First-principles data

At the r²SCANh level, BiTaO4 [Pnna] shows a volume of 13.8 Å³/atom. When it is measured, the volume is 13.72 Å³/atom (diffraction). According to r²SCAN+rVV10, I2 Mg2 Te3 Zn2 [I-4m2] has a volume of 33.2 Å³/atom.